{"compound": "Ge7 O40 Sr24 Ti1", "space_group": "No. 44", "method": "r2SCANh", "calculated bandgap energy [eV]": 4.42}
{"compound": "Li2 Pd13", "space_group": "No. 2", "method": "r²SCAN", "formation energy per atom [eV/atom]": -0.13}
{"compound": "Al7 La2", "space_group": "No. 12", "system": "(112) surface plane", "method": "r²SCAN", "specific surface energy [J/m2]": 0.96}
{"compound": "BaSm4Si3O12Se", "space_group": "P-6", "method": "r²SCAN", "bulk elastic modulus [GPa]": 121}
{"compound": "Bi2 Li1 Ni1", "space_group": "No. 164", "method": "r²SCAN", "total magnetic moment per atom [μB per atom]": 0.00}
{"compound": "Ca1 O8 Re2", "space_group": "No. 164", "method": "HSE", "calculated min. direct gap [eV]": 5.50}
{"compound": "LaGe", "space_group": "Cmcm", "system": "(041) surface", "method": "r2SCAN+rVV10", "workfunction [eV]": 2.21}
{"compound": "La3 O1 Y1", "space_group": "No. 221", "method": "r2SCAN+rVV10", "mean atomic volume [Å³ per atom]": 27.6}
{"compound": "trirutile Bi₂MgO₆", "method": "HSE", "calculated bandgap energy [eV]": 1.21, "measured": "band gap = 1.66 eV (trirutile, powder, UV-Vis diffuse reflectance)"}
{"compound": "orthorhombic-I HfO₂", "method": "r²SCAN", "density ρ [g/cm³]": 10.55, "E_compound − E_competing phases [meV/atom]": 15, "crystal binding energy relative to isolated atoms [eV/atom]": 7.80, "measured": "HfO2 (monoclinic, P21/c): cohesive energy = 7.6959 eV per atom (0 K); HfO2 (phase not stated): density = 10.2 g/cm³"}
{"compound": "Al4 As5 Ga1", "space_group": "No. 44", "method": "HSE", "calculated bandgap energy [eV]": 2.07}
{"compound": "WC-type ZrSe", "system": "(20-21) surface plane", "method": "GGA-PBEsol", "specific surface energy [J/m2]": 1.63}